Benchmark for Pd2ZrGa (Fm-3m)

Lattice constant a: calculated: HSE06 6.409 Å; r2SCAN 6.413 Å; LDA 6.315 Å; rVV10 6.506 Å; r²SCAN+D4 6.395 Å; B3LYP 6.501 Å; HSE06+D3 6.308 Å; PBE 6.458 Å; SCAN 6.39 Å; PBE0 6.409 Å; revPBE 6.494 Å; PBEsol 6.369 Å; MS2 6.385 Å; PBE+D3 6.379 Å | experiment: 6.375 Å (polycrystal, powder XRD)